Calculated properties

rhombohedral magnesium aluminum hafnium oxide (MgAl2HfO6) (space group #155) by DFT-LDA -> atomic volume 9.1 Å³ per atom
cubic strontium calcium molybdenum oxide (Sr2CaMoO6) (space group #225), under 1.5 GPa by GW (G0W0@PBE) -> calculated lowest direct bandgap 3.534 eV [experimental value: Sr2CaMoO6 (P21/c) at ambient pressure: band gap 2.7 eV (powder, diffuse reflectance)]